{"compound": "cubic mercury(II) telluride", "space_group": "No. 216", "method": "DFT (PBEsol)", "density [g/cm³]": 7.874, "mean distance to the nearest neighbour [Å]": 2.822, "lattice constant a [Å]": 6.518, "mean distance from the Te site to its 4 nearest neighbours [Å]": 2.822, "measured": "density = 8.08 g/cm³ (single crystal, 298 K), a = 6.462 Å (zincblende, 298 K)"}
{"compound": "ZrN", "space_group": "P63/mmc", "method": "PBE+rVV10L", "density of states within about 0.2 eV of the Fermi level [states/eV per atom]": 0.272}
{"compound": "Sr4MgTi3O10", "space_group": "No. 139", "method": "MACE-MPA-0 (machine-learned potential)", "energy of formation [eV per atom]": -2.90}
{"compound": "δ-molybdenum mononitride", "space_group": "No. 186", "system": "biaxially strained by -1.5% in the (0001) plane", "method": "PET-OMAD-S (machine-learned potential)", "volume [Å³ per atom]": 9.6, "measured": "unstrained MoN (P63mc): volume = 10.01 Å³/atom (diffraction)"}
{"compound": "Ru5Cu3", "space_group": "No. 229", "method": "DFT (PBEsol)", "volume [Å³ per atom]": 12.9}
{"compound": "Ga2AlP3", "space_group": "No. 156", "method": "CHGNet 0.3.0 (machine-learned potential)", "volume [Å³ per atom]": 20.9}
{"compound": "cubic europium titanium oxide", "system": "at 3 GPa", "method": "DFT (PBEsol)", "remark": "doubtful", "density of states within about 0.2 eV of the Fermi level [states/eV per atom]": 0.731, "spin polarisation near the Fermi level [%]": 74.00}
{"compound": "PbSi4C4Sn", "space_group": "No. 156", "method": "r2SCAN meta-GGA", "remark": "doubtful: it includes the strain energy of another functional's geometry", "energy of formation [eV per atom]": 0.25}
{"compound": "Ga2Al3As4Sb", "space_group": "No. 160", "system": "biaxially strained by +2.4% in the (10-10) plane", "method": "PET-OMat-S (machine-learned potential)", "volume [Å³ per atom]": 25.8}
{"compound": "C54-titanium disilicide", "system": "at 4 GPa", "method": "DFT (PBE)", "volume [Å³ per atom]": 13.9, "measured": "TiSi2 (Fddd) at ambient pressure: volume = 14.14 Å³/atom (diffraction)"}
{"compound": "PbSn4S5", "space_group": "No. 139", "system": "in the unit cell of PbSn4Se5", "method": "DFT (PBEsol)", "remark": "doubtful: a control may not isolate what it is meant to, or may not be quite as described", "computed band gap [eV]": 0.00}
{"compound": "ZrTiS3Se", "space_group": "No. 156", "system": "+2% [11-20] uniaxial strain", "method": "rev-vdW-DF2", "volume [Å³ per atom]": 21.5}
{"compound": "GeSi2P4", "space_group": "No. 11", "method": "DFT (PBEsol)", "mean distance from the P site to its 3 nearest neighbours [Å]": 2.285}
{"compound": "TaReS2Te2", "space_group": "No. 156", "system": "biaxially strained by -1.5% in the (0001) plane", "method": "PBE+D3(BJ)", "density of states within about 0.2 eV of the Fermi level [states/eV per atom]": 0.883, "energy relative to the unstrained cell [meV/atom]": 3.829, "mean in-plane stress, positive in tension [GPa]": -1.856}
{"compound": "RuPt", "space_group": "No. 187", "method": "rev-vdW-DF2", "volume [Å³ per atom]": 14.7}
{"compound": "In2ScAlN4", "space_group": "Cm", "method": "PET-OMat-S (machine-learned potential)", "bulk modulus [GPa]": 137}